First-principles data

formula; space group; system; functional; remark; result; measured
orthorhombic PtCaGe₂; Immm; (103)-oriented surface; r2SCAN meta-GGA; -; surface formation energy 0.87 J/m^2; -
BaAg2Te2; Pnma; (201) surface; r²SCAN+rVV10; may be polar; surface formation energy 0.60 J/m^2; -
triclinic RhZn₃Hg₈Se₁₂; P1; -; r²SCAN+rVV10; -; "crystal density 7.41 g/cm^3; energy relative to competing phases 96 meV per atom; E_coh 2.38 eV atom⁻¹"; -
orthorhombic Bi₃TiLa; Pbcm; (100)-oriented surface; r²SCAN+rVV10; -; E_vac − EF 4.19 eV; -
hexagonal Cr₇PdN₁₆; P6̄m2; -; HSE06 hybrid DFT; -; calculated electronic band gap 0.00 eV; -
tetragonal Ni₄La₂Ge₃As; P4mm; -; r2SCAN meta-GGA; -; "crystal density 7.74 g/cm^3; energy relative to competing phases 43 meV per atom; E_coh 4.86 eV atom⁻¹; density of states at the Fermi level 0.65 per eV per atom"; -
orthorhombic PbAg₂Se₂S; Cmc2₁; -; r²SCAN+rVV10; -; "crystal density 6.25 g/cm^3; energy relative to competing phases 164 meV per atom; E_coh 3.12 eV atom⁻¹"; -
tetragonal Zn₈RuSi₇Sb₁₆; I4̄; (105)-oriented surface; r2SCAN meta-GGA; may be polar; surface formation energy 0.64 J/m^2; -
trigonal SbSe; P3̄m1; (0001)-oriented surface; r²SCAN+D4; -; surface formation energy 0.13 J/m^2; -
hexagonal InRhLa; P6̄2m; (112̄1)-oriented surface; r2SCAN meta-GGA; -; surface formation energy 0.96 J/m^2; -
LiNi2Sn; Fm-3m; -; r2SCAN meta-GGA; -; net spin moment 0.00 Bohr magnetons per atom; -
tetragonal BaGe₂P₂; P4₂mc; -; the study of doping limits (r²SCAN+rVV10, against HSE06's band edges); -; "EC − EF at the n-type doping limit -0.14 eV; p-type pinning level E_pin − E_VBM -0.09 eV"; -
PdAs2O6; P-31m; interstitial N; r2SCAN meta-GGA; -; "volume change on inserting one N atom 13.5 Å^3; change in total cell magnetisation on addition of one nitrogen atom 1 Bohr magnetons"; -
tetragonal Ga₃Co₄Ge; P4/mmm; (110)-oriented surface; BEEF-vdW, on RPBE's structures; -; "BEEF-vdW hydrogen adsorption energy E_ads -0.15 eV; CO adsorption energy (BEEF-vdW) -1.69 eV; BEEF-vdW adsorption energy difference E_ads(H) − E_ads(CO) 1.54 eV"; -
perovskite-type Rh₃TmB; -; -; r2SCAN meta-GGA; "4f moments left out; the magnetic order is undecided"; net spin moment 0.09 Bohr magnetons per atom; saturation moment per atom 1.16 μB (polycrystal, magnetization at 2 K in 120 kOe)
monoclinic Nb₄Ti₃Ba₂O₁₈; P2₁/c; -; r²SCAN+U; -; atomic volume 12.8 Å³/atom; -